With LDA, we obtain for Ta2Mo2CoIrRh2 (space group Pmmm) (1 + 1 superlattice) a mean density of states in a window of roughly ±0.4 eV centred on E_F of 0.842 states/eV per atom. With r²SCAN+SOC, we obtain for Hf2Al (space group Cmcm) a mean density of states in a window of roughly ±0.4 eV centred on E_F of 0.746 states/eV per atom. With PBEsol+SOC, we obtain for Mn4Al2InGa (space group P4/mmm) (1 + 1 superlattice) a mean density of states in a window of roughly ±0.4 eV centred on E_F of 0.562 states/eV per atom, a largest single-site spin moment (m_max) of 2.412 Bohr magnetons and a maximum absolute local orbital moment of 0.023 Bohr magnetons. Calculations on hcp Pd (space group P63/mmc) with N12 yield a mean density of states in a window of roughly ±0.4 eV centred on E_F of 1.968 states/eV per atom. Calculations on Mo2RhCo (space group I4/mmm) with r²SCAN yield a mean density of states in a window of roughly ±0.4 eV centred on E_F of 0.635 states/eV per atom. With HISS, we obtain for WFePt2 (space group P4/mmm) a mean density of states in a window of roughly ±0.4 eV centred on E_F of 0.289 states/eV per atom, a spin polarisation in the vicinity of the Fermi level of -7.90 % and a largest single-site spin moment (m_max) of 3.420 Bohr magnetons. With PBEsol, we obtain for Ba2Ir3Pt (space group R-3m) a mean density of states in a window of roughly ±0.4 eV centred on E_F of 0.844 states/eV per atom. Calculations on NiCo3Al2 (space group P4/mmm) with LDA yield a mean density of states in a window of roughly ±0.4 eV centred on E_F of 1.035 states/eV per atom, a spin polarisation in the vicinity of the Fermi level of -43.55 % and a largest single-site spin moment (m_max) of 0.855 Bohr magnetons. Calculations on Nb2NiPt (space group P2/m) (SL with (m, n) = (4, 4)) with PBEsol yield a mean density of states in a window of roughly ±0.4 eV centred on E_F of 0.891 states/eV per atom. Calculations on Nb2Co2SiGe (space group Pmc21) (4 + 4 superlattice) with r²SCAN yield a mean density of states in a window of roughly ±0.4 eV centred on E_F of 0.503 states/eV per atom. Calculations on Cu10AlIn (space group P-62m) (SL with (m, n) = (2, 2)) with r²SCAN yield a mean density of states in a window of roughly ±0.4 eV centred on E_F of 0.273 states/eV per atom. As measured, CrB2 (P6/mmm) has an ordered moment of 0.5 μB (for Cr, in a cycloidal order, by neutron scattering, on a very thin sample). Calculations on AlB2-type CrB2 (space group P6/mmm) with BEEF-vdW yield a mean density of states in a window of roughly ±0.4 eV centred on E_F of 0.680 states/eV per atom, a spin polarisation in the vicinity of the Fermi level of 42.70 % and a largest single-site spin moment (m_max) of 1.222 Bohr magnetons. Calculations on BaCaCuZn4Ge3 (space group Pmm2) (1 + 1 superlattice) with LDA yield a mean density of states in a window of roughly ±0.4 eV centred on E_F of 0.320 states/eV per atom. With r²SCAN, we obtain for MgZnPb2Bi4 (space group P4/mmm) (SL with (m, n) = (1, 1)) a mean density of states in a window of roughly ±0.4 eV centred on E_F of 0.471 states/eV per atom. With r²SCAN, we obtain for Y4CdAuZn2 (space group P2/m) (SL with (m, n) = (2, 2)) a mean density of states in a window of roughly ±0.4 eV centred on E_F of 0.678 states/eV per atom. Calculations on Zr2Fe3W (space group R-3m) with r²SCAN yield a mean density of states in a window of roughly ±0.4 eV centred on E_F of 0.695 states/eV per atom, a spin polarisation in the vicinity of the Fermi level of 18.23 % and a largest single-site spin moment (m_max) of 2.465 Bohr magnetons. With PBEsol, we obtain for LaZnSi (space group I41md) a mean density of states in a window of roughly ±0.4 eV centred on E_F of 0.648 states/eV per atom. With TASK, we obtain for SnGe4C (space group Cm) a mean density of states in a window of roughly ±0.4 eV centred on E_F of 0.085 states/eV per atom. Calculations on Ir2SnGe (space group P-3m1) (SL with (m, n) = (2, 2)) with PBEsol yield a mean density of states in a window of roughly ±0.4 eV centred on E_F of 0.404 states/eV per atom. Calculations on Hf3Zr3MnInBi (space group P3) (SL with (m, n) = (2, 2)) with LDA yield a mean density of states in a window of roughly ±0.4 eV centred on E_F of 1.027 states/eV per atom. Calculations on NiAu2Zn (space group P4/mmm) with r²SCAN+SOC yield a mean density of states in a window of roughly ±0.4 eV centred on E_F of 0.380 states/eV per atom. Calculations on Ta2V (space group P4/mmm) with r²SCAN+D3(BJ)-ATM yield a mean density of states in a window of roughly ±0.4 eV centred on E_F of 1.430 states/eV per atom. With PBEsol, we obtain for TaAu4Ag (space group P4/mmm) a mean density of states in a window of roughly ±0.4 eV centred on E_F of 0.430 states/eV per atom. Calculations on Sc4Fe4Si3Ge (space group Pm) with PBEsol yield a mean density of states in a window of roughly ±0.4 eV centred on E_F of 1.012 states/eV per atom.